First-principles data

ZrTiO4 [P-4m2], at 10 GPa
functional: GW (G0W0@PBE)
calculated band gap: 3.90 eV
measured: ZrTiO4 (alloy, Pbcn) at ambient pressure: band gap = 3.65 eV (diffuse reflectance at room temperature)